DFT results

Crystal	Space group	Method	Result	experimental value
cubic Laves phase Co2Ti	-	r2SCAN meta-GGA	mean atomic volume 12.5 Å³/atom	volume 12.55 Å³/atom (diffraction)
TcO3·H2O	Cm	r2SCAN meta-GGA	formation energy from the elements -1.22 eV/atom	-
Cr2FeKTe3	P2_1/m	GGA-PBE	maximum local magnetic moment 1.95 μ_B; μ0M 0.00 T	-
YAlTe3	I-4m2	rev-vdW-DF2	formation energy from the elements -0.84 eV/atom	-